Calculated properties

AgCuGa2Se4 (I-42m) by PET-MAD-S 1.6+D3(BJ) (machine-learned potential) (remark: without LO-TO splitting) => highest zone-center phonon 254 cm-1
rhombohedral Ga₇P₃As₃Sb (R3m, no. 160) by SevenNet-l3i5 (machine-learned potential) => formation energy -0.32 eV/atom
rock-salt TaC (Fm-3m), +0.8% biaxial strain in the (110) plane by HSE06 hybrid DFT => volume 11.1 Å³/atom [experimental value: unstrained TaC (Fm-3m): volume 11.04 Å³/atom (diffraction)]
hexagonal Ni₃Sn (P6₃/mmc, no. 194), +1.6% biaxial strain in the (0001) plane, other dimensions held by optB88-vdW => density of states within about 0.2 eV of the Fermi level 0.667 states/eV per atom, energy relative to the unstrained cell 7.115 meV/atom, mean in-plane stress, positive in tension 5.362 GPa
tetragonal HfTa₂Mo (P4/mmm, no. 123) by N12 => density of states within about 0.2 eV of the Fermi level 1.293 states/eV per atom, mean Fermi velocity 4.003 10⁵ m/s, shear modulus (Hill average) 23.13 GPa, Young's modulus (Hill average) 66.57 GPa, elastic constant C11 316.7 GPa, elastic constant C12 106.4 GPa
tetragonal LaScAs (P4/nmm, no. 129) by MACE-MPA-0 (machine-learned potential) => formation energy -1.04 eV/atom
rhombohedral aluminum chloride (AlCl₃) (R3̄, no. 148) by r2SCAN+D3(BJ) => volume 22.1 Å³/atom [experimental value: AlCl3 (C2/m): volume 22.09 Å³/atom (diffraction)]
rhombohedral BaPdCdGa (R3m, no. 160), -1% uniaxial strain along [0001] by DFT (PBEsol) (remark: without LO-TO splitting) => highest zone-center phonon 172 cm-1